{"compound": "Li2ZnNb2O7", "space_group": "I4/mmm", "method": "r2SCAN+rVV10", "heat of formation [eV per atom]": -2.37}
{"compound": "magnesium zinc oxide Mg3ZnO4", "space_group": "Cmmm", "system": "ε_biax = -1% in the (001) plane", "method": "LDA", "theoretical energy band gap [eV]": 3.45}
{"compound": "MgTi2O5", "space_group": "Cmc21", "method": "SevenNet-l3i5 (machine-learned potential)", "E − E(Cmcm) [meV atom⁻¹]": 21.96}
{"compound": "P2S6Zr", "space_group": "Fdd2", "method": "r²SCAN", "CBM effective mass [m_e]": 1.86}
{"compound": "Pb5SeTe4", "space_group": "R-3m", "method": "LAK", "remark": "doubtful", "direction-averaged hole mass m_h (harmonic mean) [m_e]": 0.124}
{"compound": "hexagonal barium dichloride", "system": "under uniaxial strain of -2% in the [0001] direction", "method": "PBEsol", "static dielectric constant ε_0": 10.4, "expt.": "unstrained BaCl2 (Pnma): static permittivity 9.81 (298 K)"}
{"compound": "cubic tricesium antimonide", "system": "ε_biax = +2.4% in the (110) plane", "method": "PET-OMAD-S (machine-learned potential)", "lowest optical-branch frequency at the BZ center (negative for an imaginary mode) [cm⁻¹]": 38.14}
{"compound": "gallium aluminum nitride GaAlN2", "space_group": "P3m1", "method": "revPBE", "theoretical E_g^dir [eV]": 2.524}
{"compound": "Ge5SSeTe3", "space_group": "I4mm", "method": "LDA", "atomic volume [Å³/atom]": 24.0}
{"compound": "Hf4Ti2SiGeO16", "space_group": "P-4m2", "method": "PET-OMat-S (machine-learned potential)", "isotropic shear modulus μ (Hill approximation) [GPa]": 71.50, "Young's modulus (Voigt–Reuss–Hill average) [GPa]": 192.0, "elastic tensor component C11 [GPa]": 352.1, "elastic tensor component C12 [GPa]": 93.05, "elastic tensor component C13 [GPa]": 136.7, "elastic tensor component C33 [GPa]": 404.8}
{"compound": "magnesium cobalt oxide Mg2Co3O5", "space_group": "Imm2", "method": "MACE-MPA-0 (machine-learned potential)", "K_0 [GPa]": 140}
{"compound": "bismuth manganese vanadium oxide BiMnVO6", "space_group": "P42nm", "method": "PBE+U", "cell length a [Å]": 4.823, "length of lattice vector c [Å]": 9.435}
{"compound": "TiC (titanium(IV) carbide)", "space_group": "Fm-3m", "system": "in the unit cell of HfC", "method": "PBEsol", "elastic tensor component C44 [GPa]": 134.9, "isotropic Poisson ratio (VRH)": 0.127, "longitudinal wave velocity of the polycrystalline aggregate [km s⁻¹]": 7.547, "transverse wave speed c_T in a polycrystalline solid [km s⁻¹]": 4.934, "Debye temperature from elastic wave velocities [K]": 699.2, "expt.": "unstrained TiC (face centered cubic, Fm-3m): Poisson's ratio 0.19"}
{"compound": "alpha-quartz GeO2", "space_group": "P3221", "method": "PET-OMat-S (machine-learned potential)", "atomic volume [Å³/atom]": 14.4, "expt.": "volume 13.54 Å³/atom (298 K, diffraction)"}
{"compound": "yttrium scandium indium nitride YSc2In2N5", "space_group": "R-3m", "system": "under uniaxial strain of -2% in the [1-100] direction", "method": "PBEsol", "cell length a [Å]": 3.253, "length of lattice vector c [Å]": 39.52, "D_calc [g/cm³]": 6.500, "average nearest-neighbour interatomic distance [Å]": 2.266, "minimum distance from Y to its nearest neighbors [Å]": 2.325, "longest Y bond length in the first coordination shell [Å]": 2.346}
{"compound": "K6V6NiO14", "space_group": "R-3", "method": "PBE+U", "cell length a [Å]": 8.198, "length of lattice vector c [Å]": 18.29}